First-principles data

DFT-LDA predicts that a slab cut parallel to the (101) plane of BaCu<sub>2</sub>As<sub>2</sub> (about 8 Å thick (on the ordered crystal's own axes), with Bi for the outermost As) has a density of states within about 0.2 eV of the Fermi level of 0.520 states/eV per atom.

DFT (PBEsol) gives a neutral scandium monovacancy (site 3 of 3) in Sc<sub>3</sub>AlInN<sub>5</sub> (space group Cm) (30-atom cell) a net spin moment of the cell of 0.935 μB and a largest spin moment on one atom of 0.051 μB.

rVV10 predicts that a neutral Te vacancy (next to 3 Nb) in NbMoTe4 (space group P-6m2) (24-atom cell) has a mean outward shift of the defect site's first shell of neighbours of 0.289 Å and a largest shift of a host atom of 0.592 Å.

DFT (PBEsol) gives Ga<sub>2</sub>Al<sub>2</sub>AsSb<sub>3</sub> (space group R3m) a lattice constant a of 4.255 Å and a lattice constant c of 41.71 Å.

In the lab, SiO2 (phase not stated) shows an electron affinity of 0.9 eV. PBE+D3 predicts that the (100) surface of alpha-cristobalite silicon(IV) oxide (space group P4<sub>1</sub>2<sub>1</sub>2) (7.6 Å film) has an electron affinity of 2.55 eV.

DFT (PBE) predicts that VNbC2 (space group R-3m) has a lattice constant a of 3.074 Å, a lattice constant c of 14.90 Å, a density of 6.858 g/cm³, a mean distance to the nearest neighbour of 2.147 Å and a shortest distance between two atoms of 2.128 Å.

In the lab, Cu2O (Pn-3m) shows a volume of 12.96 Å³/atom (diffraction). PBEsol+D3 gives Cu2O (space group Pn-3m) a volume of 12.4 Å³ per atom.

DFT (PBEsol) gives the (110) surface of Ru<sub>2</sub>PtNi (space group Pmmm) (8.7 Å film) a work function of 5.39 eV.

Measurements on undoped SrSb2O6 (P-31m) find a band gap of 5.0 eV (powder, optical). HSE06@PBE predicts that the neutral strontium self-interstitial in rosiaite-type strontium metaantimonate (27-atom cell) has a computed widest gap near the Fermi level of 2.328 eV and a computed gap between filled and empty levels of 2.109 eV.

r2SCAN+rVV10 gives SnSiGe<sub>2</sub> (space group P3m1) a density of states within about 0.4 eV of the Fermi level of 0.077 states/eV per atom.

PET-OMat-S (machine-learned potential) gives the (110) surface of ZrTiN<sub>2</sub> (space group P4/mmm) (8.8 Å film) a surface energy of 1.04 J/m².

rev-vdW-DF2 gives a two-dimensional (2D) nanosheet of CdI2-type vanadium(IV) telluride (2 layers) a computed band gap of 0.00 eV.